Computed values

HSE06 hybrid DFT gives zinc-blende aluminum arsenide in F-43m a calculated band gap of 2.08 eV. When it is measured, the band gap is 2.1 eV (zinc blende, photoresponse of surface barrier contact).

harmonic phonons (r2SCAN, with PBEsol+U's Born charges) predicts that vanadium monosulfide in P6_3/mmc has an edge wavenumber ratio ν_high/ν_low for the first gap in the r2SCAN lattice vibration spectrum (1 in the absence of a gap) of 1.13 and a r2SCAN harmonic volumetric specific heat at 298 K of 2.338 MJ/(m³·K).

HSE06+D3 predicts that Cu2SiS3 in Cmc2_1 has a calculated band gap of 2.49 eV. In the lab, Cu2SiS3 (Cc) shows a band gap of 2.56 eV (powder).

r2SCAN meta-GGA predicts that AgCuZnSiTe4 in I-4 has a theoretical density of 5.71 g cm⁻³, a ΔE vs. competing phases of 1 meV/atom and a cohesive energy of 2.98 eV atom⁻¹.